Calculated properties

Q: What does DFT (r2SCAN) give for InGe$_5$N$_7$ (space group No. 216)?
A: The V/N is 12 Å³/atom.

Task: estimate the DFT (r2SCAN) result for Nb$_4$Ge$_3$ (space group No. 220).
Answer: V/N 17 Å³/atom

Q: What does DFT (r2SCAN) give for KLaTaMoO$_6$ (space group No. 216)?
A: The V/N is 13 Å³/atom.

Q: What does r²SCAN+rVV10 give for Co$_2$GeTe$_5$ (space group No. 58)?
A: The V/N is 24 Å³/atom.

Q: What does r²SCAN+rVV10 give for Tm$_2$GeTe$_4$ (space group No. 12)?
A: The V/N is 32 Å³/atom.

Task: estimate the DFT (r2SCAN) result for Ga$_2$Ge$_7$ (space group No. 215).
Answer: V/N 23 Å³/atom

Task: estimate the r²SCAN+rVV10 result for Co$_2$RuSb$_4$ (space group No. 12).
Answer: V/N 18 Å³/atom

Task: estimate the r²SCAN+U result for Fe$_8$Ti$_3$O$_{18}$ (space group No. 8).
Answer: V/N 12 Å³/atom

Q: What does DFT (r2SCAN) give for Sr$_3$CuNbN$_4$ (space group No. 52) (no spin)?
A: The V/N is 17 Å³/atom.

Task: estimate the r²SCAN+rVV10 result for Pb$_3$ZrO$_5$ (space group No. 129).
Answer: V/N 17 Å³/atom

Task: estimate the r²SCAN+rVV10 result for SnMoO$_3$ (space group No. 14).
Answer: V/N 14 Å³/atom

Task: estimate the DFT (r2SCAN) result for MnGeSi$_2$N$_5$ (space group No. 11).
Answer: V/N 11 Å³/atom

Q: What does r²SCAN+rVV10 give for NbPdS3 (space group P21/m)?
A: The V/N is 18 Å³/atom.

Task: estimate the r²SCAN+U+rVV10 result for CoWO6C (space group Pc, monoclinic).
Answer: V/N 11 Å³/atom

Q: What does r²SCAN+rVV10 give for FeIn$_2$SiSe$_6$ (space group No. 5)?
A: The V/N is 27 Å³/atom.

Q: What does r²SCAN+U give for Ga$_2$GeO$_5$ (space group No. 58)?
A: The V/N is 12 Å³/atom.

Q: What does r²SCAN+U+rVV10 give for AgMnSbO$_4$F$_2$ (space group No. 2)?
A: The V/N is 11 Å³/atom.

Q: What does r²SCAN+U give for La$_4$Ti$_2$O$_9$ (space group No. 13)?
A: The V/N is 14 Å³/atom.

Q: What does r²SCAN+U give for Co$_3$Fe$_8$O$_{14}$(OH)$_2$ (space group No. 8)?
A: The V/N is 10 Å³/atom.

Q: What does DFT (r2SCAN) give for Mo$_7$Si$_3$ (space group No. 119)?
A: The V/N is 14 Å³/atom.

Q: What does DFT (r2SCAN) give for Ni$_4$Pd$_3$Cu (space group No. 166)?
A: The V/N is 13 Å³/atom.

Q: What does DFT (r2SCAN) give for Ti2VGa (space group P-6m2)?
A: The V/N is 16 Å³/atom.

Task: estimate the r²SCAN+U+rVV10 result for CuFe(CO$_3$)$_2$ (space group No. 14).
Answer: V/N 9 Å³/atom

Q: What does DFT (r2SCAN) give for BiVO$_4$ (space group No. 11)?
A: The V/N is 13 Å³/atom.
When BiVO4 (Pbcn) is measured, the volume is 13.51 Å³/atom (diffraction).